First-principles data

Q: What does r²SCAN+rVV10 give for BeSe2O5 (C2)?
A: The magnetic moment per atom is 0.0 μB/atom.

Q: What does DFT (PBE) give for Ni4CuAl3 (R-3m)?
A: The calculated electronic band gap is 0.0 eV.

Task: estimate the DFT (r2SCAN) result for KInAt4 (I-42m).
Answer: cell volume per atom 53 A^3/atom

Task: estimate the a test of r²SCAN+U's magnetic order (no splitting calculated) result for CsCr2F6 (C2/m).
Answer: average altermagnetic splitting ⟨ΔE⟩ from HSE06 0.000 eV

Q: What does hybrid DFT (HSE06) give for KNa2FeF6 (C2/m)?
A: The HSE06 band gap reduction on ferromagnetic spin alignment is 0.13 eV and the Eg (HSE06, FM) is 3.87 eV.

Experimentally, CrF2 (P21/c) has a volume of 12.96 Å³/atom (diffraction).
Q: What does PBE+U give for distorted rutile CrF2 (P2_1/c)?
A: The cell volume per atom is 14 A^3/atom.

Measurements on CsNdZnTe3 (Cmcm) find a volume of 36.83 Å³/atom (153 K, diffraction).
Q: What does DFT (PBE) give for CsNdZnTe3 (Cmcm)?
A: The cell volume per atom is 39 A^3/atom.

Task: estimate the r²SCAN+rVV10 result for LiAs2O3Cl (Cm).
Answer: E_f -1.5 eV/atom